crystal & symmetry & case & method & remark & result & expt. \\
\hline
In3GaTe2Se2 & F222 & +1% [001] uniaxial strain & hybrid DFT (HSE06) & - & calculated minimum direct band gap 0.436 eV & - \\
BeZn3Se4 & P3m1 & - & DFT-PBEsol & without LO-TO splitting & maximum zone-center phonon frequency (no LO-TO splitting) 512 cm^-1 & - \\
hexagonal-diamond germanium & - & - & DFT-PBEsol & - & frequency of the lowest Γ-point optical mode (negative values denote imaginary frequencies) 49.57 cm^-1 & - \\
wurtzite indium monoarsenide & P63mc & - & WC & - & G_VRH 25.59 GPa; E_Hill 66.74 GPa; C11 93.68 GPa; C12 43.13 GPa; C13 31.79 GPa; C33 110.1 GPa & InAs (F-43m): shear modulus 28 GPa, Young's modulus 74 GPa \\
MoAsI & R3m & - & r²SCAN+rVV10 & - & average DOS within approximately ±0.2 eV of the Fermi level 0.218 states/eV per atom; mean magnitude of the group velocity on the Fermi surface 3.480 10⁵ m/s & - \\
Bi2ScIn3Sb2Te12 & - & 2D sheet, isotropic in-plane strain of +3% & r²SCAN+rVV10 & - & valence band maximum below the vacuum level 5.5 eV & - \\
InGa5N6 & Cm & +2% [100] uniaxial strain & GLLB-SC & - & calculated VBM–CBM gap 2.2 eV & - \\
La2TaNbO8 & C2 & - & LAK & doubtful: it includes the strain energy of another functional's geometry & formation enthalpy -3.6 eV atom⁻¹ & - \\
SnTe & R-3m & on the lattice of GeTe & vdW-DF-cx & doubtful & average DOS within approximately ±0.2 eV of the Fermi level 0.071 states/eV per atom & - \\
KBiHf2O6 & Pmm2 & under 7.5 GPa & DFT-PBEsol & - & calculated VBM–CBM gap 3.5 eV & - \\
strontium titanium trioxide & Amm2 & +1.6% [100] uniaxial strain & DFT (LDA) & doubtful: the cell may not be fully relaxed & average high-frequency dielectric constant 6.312 & unstrained SrTiO3 (cubic perovskite, Pm-3m): electronic permittivity 5.1 (single crystal, ellipsometry) \\
La2TiBiO6 & P4/mmm & - & DFT (r2SCAN) & doubtful: it includes the strain energy of another functional's geometry & formation enthalpy -2.6 eV atom⁻¹ & - \\